Simulation summary

Crystal & Symmetry & expt. & Method & Volume [A^3/atom] \\
\hline
Au3Cu & Pm-3m & volume = 17.07 Å³/atom (diffraction) & DFT (r2SCAN) & 16.2 \\